DFT results

compound; space group; case; measured; functional; cell volume per atom [Å3/atom]
cubic iron monoxide (FeO); No. 225; +1% isotropic strain within the (001) plane; unstrained FeO (Fm-3m): volume 10.12 Å³/atom (298 K, diffraction); SevenNet-0 (machine-learned potential); 10.5
Hf4SSe7; P3m1; +2% biaxial strain in the (0001) plane; -; LDA; 23.6